Formula & Symmetry & Case & Theory & Remark & Calculated bandgap energy [eV] & experiment \\
\hline
Nb2WMoS8 & Cm & -4.5% uniaxial strain along [001] & r2SCAN+rVV10 & - & 0.00 & - \\
CSi3 & R3m & -2.4% biaxial strain in the (0001) plane & GFN1-xTB (tight binding) & - & 0.00 & - \\
PdPt3Ge2Si2 & Pm, #6 & (001) biaxial strain, ε = +2.4% & DFT-LDA & - & 0.00 & - \\
Cd3Zn5 intermetallic & Pmm2, #25 & under an applied pressure of 9 GPa & GGA-PBEsol & - & 0.00 & - \\
TiSiO4 & Cmmm, #65 & - & HSE06 hybrid DFT & - & 2.52 & - \\
Cd2SSe & P3m1, #156 & (11-20) biaxial strain, ε = +3% & HSE06 hybrid DFT & - & 1.15 & - \\
alpha-PbO2-type TiO2 & - & (001) biaxial strain, ε = -1.5% & HSEsol & - & 4.03 & TiO2 (Pbcn): band gap = 3.18 eV (powder, nanostructure, valence-loss EELS and UV-VIS diffuse reflectance) \\
CoNiAl2 intermetallic & Cmcm, #63 & (001) biaxial strain, ε = +1% & GGA-PBE & - & 0.00 & - \\
CoCuIn2 intermetallic & P-6m2, #187 & under an applied pressure of 9 GPa & GGA-PBEsol & - & 0.00 & - \\
molybdenum tungsten sulfide Mo3WS8 & Imm2, #44 & (010) biaxial strain, ε = -2% & optB88-vdW & - & 1.01 & - \\
hexagonal diamond Si & P6_3/mmc, #194 & +1% equibiaxial strain in (10-10), other strain components zero & HSE06@PBE & - & 0.94 & unstrained Si (4H, P63/mmc): optical gap = 1.2 eV (single crystal) \\
MgSiO3 & R3c, #161 & uniaxial strain ∥ [0001]: +1.5% & GGA-PBEsol & - & 4.94 & unstrained MgSiO3 (enstatite, Pbca): band gap = 8.8 eV (300 K, normal-incidence specular reflectance) \\
scandium bismuth oxide ScBiO3 & R3c, #161 & - & HSEsol & - & 4.18 & - \\
yttrium lutetium oxide YLuO3 & P3m1, #156 & - & GGA-PBE & - & 4.29 & - \\
trigonal Te & - & (0001) biaxial strain, ε = +1.2% & WC & doubtful: the gap is so narrow that the bands may be crossed or inverted & 0.05 & unstrained Te (hexagonal, P3121): band gap = 0.33 eV \\
rocksalt AgBr & Fm-3m, #225 & P21/m starting geometry & HSE06 hybrid DFT & - & 2.04 & band gap = 2.5 eV (powder, UV-vis diffuse reflectance) \\